First-principles data

LaMg₈ in No. 139
functional: r²SCAN
permittivity at 633 nm (ε1): -22
permittivity at 633 nm (ε2): 23

NaGaCl₃ in No. 14
functional: r2SCAN+rVV10
mean Bader basin volume (Na): 9.5 Å³
mean Bader basin volume (Ga): 15.4 Å³
mean Bader basin volume (Cl): 34.9 Å³

Dy₂Co₃Si₅ in No. 15
functional: r²SCAN
states at the Fermi level: 0.32 per eV per atom

In₃UCl₇ in No. 8
functional: r2SCAN+U
mean Bader charge (In): 0.81 e
mean Bader charge (U): 2.44 e
mean Bader charge (Cl): -0.70 e

TlRa₂Ca₃Cu₄O₁₁ in No. 25
functional: r²SCAN
net moment: 0.0 μB per atom

RuRh₆Ga in No. 123
functional: r²SCAN
quadrupole coupling size (Ga): 0.609 MHz
highest NQR line (Ga): 0.304 MHz

ThMn12-type YCo₁₂
functional: r²SCAN
mean Bader charge (Y): 1.70 e
mean Bader charge (Co): -0.14 e

Zr₂AuB₂ in No. 65
functional: r²SCAN
plasma frequency: 5.40 eV
rms Fermi velocity: 5.77 ×10⁵ m/s
resistivity times mean free path: 10.7 ×10⁻¹⁶ Ω m²
lowest plasma frequency: 4.25 eV
highest plasma frequency: 6.00 eV
resistivity times mean free path along best axis: 9.44 ×10⁻¹⁶ Ω m²

Rb(UO₂)₂(C₂O₄)₂(OH)·2H₂O in No. 11
functional: r2SCAN+U
volume: 14 Å³ per atom

CaYAuSe₃ in No. 11
functional: r²SCAN
absorption of a small sphere in water (400 to 700 nm): 4.4 μm²/μm³
absorption of a small sphere in water (700 to 1350 nm): 1.5 μm²/μm³

HfTe₃ in No. 63
functional: r2SCAN+rVV10
calculated band gap: 0.0 eV

SrAl₂Ge₂ in No. 164
functional: r²SCAN
colour CIELAB (L*): 73
colour CIELAB (a*): 1
colour CIELAB (b*): -6
colour CIELAB (C*): 6

Pb₂MgBr₆ in No. 12
functional: r2SCAN+rVV10
mean Bader basin volume (Pb): 24.1 Å³
mean Bader basin volume (Mg): 6.1 Å³
mean Bader basin volume (Br): 35.3 Å³

CuZn₃Al₁₂ in No. 123
functional: r²SCAN
elastic constant (C11): 136 GPa
elastic constant (C12): 71.4 GPa
elastic constant (C13): 71.1 GPa
elastic constant (C33): 138 GPa
elastic constant (C44): 36.6 GPa
elastic constant (C66): 35.6 GPa

cubic antiperovskite Mn₃InN
functional: r²SCAN
electrons per atom (filled shells, N 2p): 4.4
band centre from the Fermi level (filled shells, N 2p): -5.81 eV

U₃Si₂ in No. 127
functional: r²SCAN
net moment: 0.0 μB per atom

RbPrS₂ in No. 166
functional: r2SCAN+rVV10
shear modulus: 26.6 GPa
Young's modulus: 66.5 GPa
Poisson ratio: 0.25
density: 4.08 g/cm³
hydrostatic bulk modulus: 43.8 GPa
universal anisotropy index: 0.60

ScPd₅Ga in No. 123
functional: r²SCAN
calculated band gap: 0.0 eV

CoCrO₄H₂ in No. 164
functional: r2SCAN+U
electron density of states mass: 9.6 m_e
effective density of conduction states at 300 K: 7.4e+20 per cm³
distance to the next conduction band of its spin: 0.00 eV
hole mass: 7.3 m_e
hole density of states mass: 10 m_e
effective density of valence states at 300 K: 8.1e+20 per cm³

(NH₄)₂In₂B₂P₄O₁₆(OH)₂ in No. 2
functional: r²SCAN
volume: 10 Å³ per atom
experiment: volume 9.77 Å³/atom (293 K, diffraction)

KYP₄O₁₂ in No. 15
functional: r²SCAN
bulk over shear modulus: 1.19
longitudinal sound speed: 5.07 km/s
transverse sound speed: 3.19 km/s
mean sound speed: 3.51 km/s
Debye temperature: 444 K
minimum lattice thermal conductivity: 1.2 W/(m K)

RaCuSi₂O₆ in No. 139
functional: HSE
calculated band gap: 4.3 eV

RbS₂IO₈ in No. 12
functional: r²SCAN
nearest neighbours (S–O): 1.44 Å
nearest neighbours (I–O): 2.15 Å
nearest neighbours (Rb–O): 2.86 Å

CaNi₂(P₂O₇)₂ in No. 1
functional: r2SCAN+U
electron mass (at 5° from [11−1]): 12 m_e